Computed values

## C7H5Cl2NO2 (P-1), on the lattice of C7H5Br2NO2
DFT (LDA) results
calculated smallest valence-to-conduction band gap at the same k-point: 2.776 eV

## Cu2 F8 Mg1 (I422)
DFT-HSE06 results
calculated smallest valence-to-conduction band gap at the same k-point: 3.555 eV
median energy of optical excitations: 6.395 eV

## rocksalt SnTe (Fm-3m)
DFT-HSE06 results
calculated smallest valence-to-conduction band gap at the same k-point: 0.326 eV
median energy of optical excitations: 1.668 eV
experiment: band gap = 0.18 eV (rock salt)

## La4 O4 S3 Se1 (Cm), under 4 GPa
HSE06@PBE results
calculated smallest valence-to-conduction band gap at the same k-point: 2.851 eV